Simulation summary

Calculations on Zn4PSeSCl (I-4, #82) with DFT-HSE06 yield a cell volume per atom of 22 Å³/atom.
With DD-RSH-CAM with spin-orbit coupling, we obtain for Cs2Zn3S4 (Ibam) a theoretical electronic band gap of 4.9 eV.
Calculations on LuAuO2 (R-3m, #166) with DFT-r2SCAN yield a density of 10.64 g/cc, an energy relative to competing phases of 56 meV per atom and an E_coh of 5.73 eV per atom.
Calculations on CsTh2Te3 (P63/mmc, #194) with DFT-r2SCAN yield a ΔHf of -1.4 eV per atom.
With DFT-PBEsol, we obtain for Sr2Ir (I4/mcm) a theoretical electronic band gap of 0.0 eV.
Calculations on NiSnGe2As4 (I-42m, #121) with HSE06+D3 yield a magnetic moment per atom of 0.0 μB per atom.
Calculations on Sn4TeS3 (Pm, #6) with r2SCAN+rVV10 yield a shear modulus of 20 GPa and an E-modulus of 50 GPa.
Calculations on CdAlAsTe (Pmn21) with DFT-r2SCAN yield a density of 5.04 g/cc, an energy relative to competing phases of 66 meV per atom and an E_coh of 2.98 eV per atom.
Calculations on CsRb11(OCN)12 (C2) with r2SCAN, harmonic yield a minimum optical phonon frequency at q = 0 (r2SCAN, imaginary given as negative) of 46 cm⁻¹, a highest optical phonon frequency at the Gamma point calculated with r2SCAN without LO/TO splitting of 2224 cm⁻¹, a min. cell-doubling phonon freq. (r2SCAN, imaginary as negative) of 29 cm⁻¹, a frequency of the leading phonon instability in r²SCAN (negative, 0 if no mode is unstable) of 0 cm⁻¹, a maximum phonon energy ħω_max (r²SCAN) of 2245 cm⁻¹ and a mean vibrational frequency from the r²SCAN functional of 470 cm⁻¹.
With DFT-HSE06, we obtain for La2InSbN2 (R3m) a ΔHf of -1.0 eV per atom.
With DFT-r2SCAN, we obtain for Al2Ta3Si2S12 (P-62m) (remark: the magnetic order is undecided) a magnetic moment per atom of 0.1 μB per atom.
With DFT-r2SCAN, we obtain for the (331) surface of Mg2Pd6B (Fm-3m) an E_vac − EF of 4.3 eV.
With DFT-r2SCAN, we obtain for CuAlSiSe4 (I-4, #82) a bulk elastic modulus of 46 GPa.
Calculations on KTaB2O6 (Pmn21, #31) with DFT-r2SCAN yield a theoretical electronic band gap of 4.2 eV.
Calculations on Sc4RuCl6 (Pbam, #55) with r2SCAN+rVV10 yield a shear modulus of 17 GPa and an E-modulus of 41 GPa.
With DFT-HSE06, we obtain for Cd4TeSe3 (I-42m) a cell volume per atom of 30 Å³/atom.
Calculations on wurtz-stannite Li2CdGeO4 with DFT-HSE06 yield a theoretical electronic band gap of 4.2 eV.
Calculations on the Ni3Al2Ge (111) surface (P4/mmm, #123) (non-spin-polarized) with DFT-r2SCAN yield a surface energy of 1.3 J/m2.
With rev-vdW-DF2, we obtain for Zr2TeI2 (P-62c) a cell volume per atom of 29 Å³/atom.
With r2SCAN+U, we obtain for the MnGe2O6 (110) surface (P42/mnm, #136) an E_vac − EF of 7.7 eV.
With DFT-r2SCAN, we obtain for the He interstitial in YZrP2 (P4/mmm, #123) (remark: in a cell of 16 atoms) an interstitial helium binding energy of -2.56 eV and a lattice volume expansion due to a single helium interstitial of 7.9 Å3.
Calculations on Sn3Ge(HPO3)4 (P1, #1) with DFT-r2SCAN yield a cell volume per atom of 16 Å³/atom.
With DFT-r2SCAN, we obtain for the Ru2ZrGa (101) surface (P4/mmm, #123) an E_vac − EF of 4.2 eV.
Calculations on KMoN2 (C2/c, #15) with r2SCAN+rVV10 yield a ΔHf of -0.5 eV per atom.
With a hybrid's calculation of manganese's light (HSE06 ΔSCF on r2SCAN+U's structure, scaled to measurement), we obtain for Mg2SnS4 (P4122) a photon energy of Mn(II) emission of 2.09 eV.
Calculations on RbLiBa2Th4CO3F12 (Cmme, #67) with DFT-HSE06 yield a theoretical electronic band gap of 4.1 eV.
With r2SCAN+rVV10, for its lowest face, we obtain for CsRh4Zn2As2 (P4/mmm, #123) a surface formation energy per unit area of 0.50 J/m2 and a work function of 1.20 eV.
Calculations on K9BaO(CN2)4F (P2, #3) with DFT-r2SCAN yield a density of 2.57 g/cc, an energy relative to competing phases of 35 meV per atom and an E_coh of 4.36 eV per atom.
With DFT-r2SCAN, we obtain for the MoFeSn (100) surface (F-43m, #216) (non-spin-polarized) (remark: may be polar) a surface energy of 2.5 J/m2.
Calculations on the NaCa6MnW8O32 (001) surface (P1, #1) (on: anion) with r2SCAN+U+rVV10 yield a H adsorption energy at an anion site of -1.25 eV.
With r2SCAN+rVV10, we obtain for TcTe7S4O27Cl (P1, #1) a theoretical electronic band gap of 1.8 eV.
Calculations on KCu2NbSe4 (Ama2, #40) with r2SCAN+rVV10 yield a density of 4.72 g/cc, an energy relative to competing phases of -3 meV per atom and an E_coh of 4.17 eV per atom.